Simulation summary

[r2SCAN] tetragonal Ga4GeSb2Se(211) [No. 121]: surface energy per unit area = 0.64 J/m2
[r2SCAN] tetragonal MgCdSe2 [No. 115]: magnetic moment per atom = 0.00 μB per atom
[r2SCAN] CdZn7Se8 [F-43m]: calculated Kane energy parameter of the lowest vertical band-to-band transition = 11.51 eV
[Boltzmann equation in the hybrid HSE06, with Ca's mass set to 207.2] orthorhombic Ca2Sb2O7 [No. 74], temperature: 300, mass of: Ca, mass: 207.2: orientationally averaged κ_ph at room temperature from the BTE with HSE06 force constants and an artificial mass for one element = 1.72 W/mK, maximum directional κ_lat at room temperature from the phonon BTE with HSE06 force constants and an artificial mass for one element = 1.96 W/mK, phonon thermal conductivity κ_ph in the lowest-κ direction at room temperature, from the Boltzmann equation with the HSE06 hybrid functional and a modified mass for one element = 1.50 W/mK, κ_L,max/κ_L,min at room temperature (HSE06 phonon BTE, mass of one element altered) = 1.31, directionally averaged lattice thermal conductivity of the isotopically pure crystal at room temperature from the Boltzmann transport equation using HSE06, with an altered atomic mass for one element = 1.73 W/mK, average fractional linewidth Γ/ω at room temperature from the HSE06 phonon BTE with a fictitious mass for one atomic species = 3.50 %
[r2SCAN+rVV10] defect chalcopyrite CdGa2Se4 [I-4]: calculated minimum direct energy gap = 1.96 eV; vs measured: smallest direct gap 2.32 eV (thiogallate, 300 K, allowed transition, optical)
[r2SCAN] Cr23C6-type Co23B6: cell volume per atom = 9.6 Å³/atom; vs measured: volume 9.87 Å³/atom (diffraction)
[G0W0@r2SCAN] trigonal Ca3Al3NbSi2O14 [No. 150]: G0W0 Fermi surface complexity factor for holes = 6.2, hole mass m_h at the G_0W_0 level (min. over directions) = 0.98 m₀, hole mass m_h at the G_0W_0 level (max. over directions) = 11.45 m₀, assured Fermi surface complexity factor for holes from G0W0 = 1.6, assured DOS mass m_d* for holes from G₀W₀ = 5.09 m₀
[HSE06] monoclinic LaAs2 [No. 14]: static dielectric constant ε_0 = 21.3
[r2SCAN] Sc4Co3Ru [P4/mmm]: max. atomic moment = 1.26 Bohr magnetons, magnetization = 0.00 T, magnitude of the spin polarization at the Fermi level = 0.00 %
[rev-vdW-DF2] monoclinic BiSe2 [No. 12]: magnetic moment per atom = 0.00 μB per atom
[r2SCAN+rVV10] cubic La3GdO [No. 221]: enthalpy of formation = -1.26 eV per atom
[r2SCAN] orthorhombic ZrTi3N4 [No. 65]: fraction of the positive contribution to thermal expansion canceled by modes with negative Grüneisen parameters at room temperature (r2SCAN) = 0.00 %, fully quasi-harmonic mean linear thermal expansivity at room temperature computed with r2SCAN = 7.4 ppm/K
[r2SCAN+rVV10] Cd3ZnS4 [I-42m]: cell volume per atom = 23.4 Å³/atom
[r2SCAN+rVV10] monoclinic KPb4S5 [No. 12]: magnetic moment per atom = 0.00 μB per atom
[r2SCAN+rVV10] rhombohedral Sr2NI [No. 166]: density = 4.94 g/cm³, decomposition energy (negative if stable) = -81 meV/atom, E_coh = 3.88 eV per atom
[r2SCAN, from the Fermi surface] Mg3CuGa3 [C2/m]: mean plasma frequency = 5.62 eV